Simulation summary

## Pd2AuBi4 (#166), at a pressure of 3 GPa
DFT (r2SCAN) results
volume per atom: 24 Å^3/atom

## Co3Pb (#63)
SOGGA11 results
volume per atom: 15 Å^3/atom

## MgZnC (#93)
mBJ results
direction-averaged hole mass mh (harmonic mean): 0.301 m₀
50th-percentile optical transition energy: 4.908 eV

## PbCO3 (Pmmn)
rev-vdW-DF2 results
volume per atom: 12 Å^3/atom
measured: PbCO3 (Pnma): volume = 13.50 Å³/atom (diffraction)

## CCl2F3I (Cmce)
SOGGA11-X results
calculated electronic band gap: 5.3 eV

## CoNiGe2 (P21/m)
PET-OMat-S (machine-learned potential) results
enthalpy of formation: -0.2 eV/atom

## Pt3CuSi6 (#166)
DFT (PBEsol) results
average DOS within approximately ±0.2 eV of the Fermi level: 0.217 states/eV per atom

## magnesium metastannate (#127)
HSE06+BSE results
50th-percentile optical transition energy: 8.240 eV